Computed values

DFT (LDA) gives a (100)-oriented Ni₅In surface [Cmmm] (3.6 Å slab) a net moment of 0.36 μB per atom.
DFT-r2SCAN gives a (100)-oriented RuCoSi₂ surface [P2₁] (9.1 Å slab) a net moment of 0.07 μB per atom.
r2SCAN+rVV10 gives a (001)-oriented SrAgCrTe₃ surface [P2₁/m] (9.4 Å slab) a net moment of 0.51 μB per atom.
OFR2 predicts that PuSb [Fm-3m] has a net moment of 2.50 μB per atom. In experiments on PuSb (Fm-3m), the saturation moment per atom is 0.34 μB (single crystal, 5 K, SQUID magnetization).